Computed values

We ran SCAN on a 2D sheet of Bi2Te3 and found that its E_vac − E_CBM is 4.5 eV.
We ran DFT (PBEsol) on BaZrO3 [I4/mcm] and found that its c44 is 53.67 GPa, its ν_VRH is 0.286, its longitudinal wave speed cL in a polycrystal is 6.442 km s⁻¹, its transverse acoustic velocity vT in polycrystalline form is 3.527 km s⁻¹ and its Debye temperature from elastic constants is 479.2 K. Experimentally, BaZrO3 (Pm-3m) has a Poisson's ratio of 0.31 and a Debye temperature of 544 K (from elastic constants, ultrasonic pulse echo).
When a 2D sheet of gamma-InSe [R3m] (3-layer-thick film) is calculated with rev-vdW-DF2, the E_vac − E_CBM is 5.0 eV. As measured, InSe (layered, R3m) has an electron affinity of 4.45 eV (few layers).
We ran DFT (PBEsol) on the (001) surface of K3SbS4 [I-43m] (11.5 Å film) and found that its E_vac − E_CBM is 3.6 eV.
We ran DFT (PBEsol) on AlBN2 [P3m1] and found that its average volume per atom is 8 Å³ per atom.
We ran DFT (PBEsol) on orthorhombic Al12MoTaWZr [Pmm2] and found that its average DOS within approximately ±0.4 eV of the Fermi level is 0.321 states/eV per atom and its enthalpy of mixing ΔH_mix from the Pmmm end members Ta2WMoAl12 and Zr2WMoAl12 is -6.579 meV per atom.
When Va_{Se}[0] (site 3 of 3) in trigonal ordered WSe1.5Te0.5 [P3m1] (relative to the pure elements, supercell of 24 atoms) is calculated with PET-MAD-S 1.6 (machine-learned potential) (remark: doubtful: it includes the strain energy of another functional's geometry), the E_form is 3.3 eV.
When the (11-20) surface of SrAgAs [P63/mmc] (4.4 Å film) is calculated with DFT (r2SCAN), the E_vac − E_CBM is 3.0 eV.
When Va_{V}[0] in zircon-type LuO4V (relative to the pure elements, supercell of 36 atoms) is calculated with r2SCAN+D3(BJ) (remark: doubtful: it includes the strain energy of another functional's geometry), the E_form is 17.4 eV.
When rhombohedral B2BaO7Sc2 [R32] is calculated with optB88-vdW, the average volume per atom is 18 Å³ per atom.
We ran DFT (PBEsol) on CoAgSiGe [Pmc21] and found that its average nearest-neighbor distance around Ge (CN = 2) is 2.355 angstrom.
We ran DFT (r2SCAN) on N_{O} in tetragonal CuO [P42/mmc] (with 25% nitrogen) and found that its a is 2.891 angstrom, its length of lattice vector c is 5.096 angstrom, its average bond length at the dopant site (4 nearest neighbors) is 1.897 angstrom and its change in cell volume per atom is -1.360 %.
We ran PBE0@PBE on LiAgCl2 [R-3m] and found that its calculated energy gap is 4.9 eV.
When Va_{O}[0] (site 5 of 6) in trigonal ordered Mg0.5Zn0.5O [P3m1] (relative to the pure elements, supercell of 48 atoms) is calculated with DFT (PBEsol), the E_form is 3.8 eV.
We ran PW91 on the (100) surface of PdNiGeSi [Pmn21] (7.0 Å film) and found that its average DOS within approximately ±0.2 eV of the Fermi level is 0.387 states/eV per atom.
We ran DFT (PBEsol) on cubic ordered Si0.5Sn0.5 [F-43m] and found that its a is 5.997 angstrom.
When a neutral S vacancy (site 3 of 3) in LiTi3S6 [P-3m1] (40-atom cell) is calculated with PBE+D3(BJ), the average DOS within approximately ±0.4 eV of the Fermi level is 0.456 states/eV per atom.
We ran DFT (PBEsol) on monoclinic CaO6PbTiZr [Pm] and found that its average volume per atom is 13 Å³ per atom.
We ran PET-OMAD-S (machine-learned potential) on a neutral Sb-on-In antisite in In2AlSb3 [I-4m2] (30-atom cell, from the pure elements) and found that its E_form is 1.0 eV.
When H_{i}[0] in tetragonal ordered Ba0.5Sr0.5NbO3 [P4/mmm] (relative to the pure elements, supercell of 30 atoms) is calculated with DFT (PBE), the E_form is 1.4 eV.
When Ni_{Li} (site 3 of 3) in rhombohedral Li7O6Ta [R3] (with 7.14% nickel) is calculated with RPBE+U, the total magnetic moment per cell is 1 μB and the maximum atom-resolved spin moment is 1.164 μB.
We ran PET-OMAD-S (machine-learned potential) on Hf_{Ti}[0] (site 1 of 2) in rhombohedral CHf2N4Ti3 [R-3m] (relative to the pure elements, supercell of 40 atoms) and found that its E_form is 0.0 eV.
When a rock-salt CHf(001) slab (11.5-Å-thick slab) is calculated with DFT (PBE), the surface energy γ is 1.9 J/m^2. Measurements on CHf (phase not stated) find a mean surface energy of 2.13 J/m² (1723 K, multiphase equilibrium).
We ran DFT (PBE) on Cr_{Ni} in rhombohedral MnNiO6Ti2 [R3] (1 out of 4) and found that its total magnetic moment per cell is 12 μB and its maximum atom-resolved spin moment is 4.273 μB.